{"compound": "C10H12N2O8S2", "space_group": "P-1", "method": "rVV10", "remark": "without LO-TO splitting", "highest Γ-point phonon frequency [1/cm]": 3174}
{"compound": "C5N4", "space_group": "R3c", "system": "+3% biaxial strain in (11-20), no Poisson relaxation", "method": "HSE12", "theoretical band gap [eV]": 8.22}
{"compound": "Ba2PbWO6", "space_group": "C2/m", "method": "DFT (PBEsol)", "lowest Γ-point phonon frequency excluding acoustic modes (imaginary reported as negative) [1/cm]": 64.75, "orientationally averaged electronic relative permittivity εr,∞": 5.955, "n∞ (orientational average)": 2.440}
{"compound": "Pb3S2Te", "space_group": "P63mc", "method": "DFT (PBEsol)", "ΔEf [eV atom⁻¹]": -0.31}
{"compound": "Mg2Si", "space_group": "Fm-3m", "experiment": "highest zone-centre phonon = 266.9 cm⁻¹ (300 K, infrared-active TO mode)", "method": "PBEsol+D3(BJ)", "remark": "doubtful: differences from other cells or methods may come from unequal k-meshes, smearings or other settings; without LO-TO splitting", "highest Γ-point phonon frequency [1/cm]": 303}
{"compound": "Zr6CBi", "space_group": "R-3", "method": "SevenNet-0 (machine-learned potential)", "lowest Γ-point phonon frequency excluding acoustic modes (imaginary reported as negative) [1/cm]": 58.15}
{"compound": "TiW6Al", "space_group": "P4/mmm", "method": "rSCAN", "theoretical band gap [eV]": 0.00}
{"compound": "2H beta-GaSe", "system": "ε_[11-20] = +2%, uniaxial", "experiment": "unstrained GaSe (P63/mmc): volume = 24.13 Å³/atom (diffraction)", "method": "rev-vdW-DF2", "volume per atom [Å^3/atom]": 25.3}